Computed values

## TlMn3O6 in C2/m, No. 12
r2SCAN+rVV10 results
largest atomic moment: 3.22 μB
magnetisation: 0.00 T
lead of parallel spins over the best other order: -90 meV per magnetic atom

## ErVO4 in I41/amd
r2SCAN meta-GGA results
volume: 12.9 Å³/atom
experimental value: volume 13.17 Å³/atom (diffraction)

## HgNiMnO4 in Imma, No. 74
DFT (PBE) results
shear modulus: 35 GPa
Young's modulus: 97 GPa

## CuScS2 in P3m1, No. 156
r2SCAN+rVV10 results
volume: 17.9 Å³/atom
experimental value: volume 18.40 Å³/atom (diffraction)

## zinc-blende InP in F-43m, No. 216
an optimally tuned hybrid (PBE-based, with a spin-orbit correction) results
theoretical excess of the least direct gap over the band gap, by the optimally tuned hybrid: 0.00 eV

## KLiCd3O4 in Cm, No. 8
HSE06 hybrid DFT results
theoretical least direct gap: 2.04 eV

## La3Nb2N6 in I4/mmm
DFT (PBE) results
theoretical band gap: 0.00 eV

## LuCuSe2 in P2/m
HSE06 hybrid DFT results
theoretical least direct gap: 1.99 eV

## LiInI2 in I4/mcm, No. 140
HSE06 hybrid DFT results
formation energy: -0.91 eV/atom

## Cs3AuSn2 in R3, No. 146
r2SCAN meta-GGA results
volume: 49.5 Å³/atom

## MgB4 in Imma, No. 74
r2SCAN meta-GGA results
formation energy: 0.18 eV/atom
experimental value: MgB4 (Pnma): formation enthalpy -105.1 kJ/mol (298 K)

## LiYSiO4 in I-4
r2SCAN meta-GGA results
shear modulus: 67 GPa
Young's modulus: 171 GPa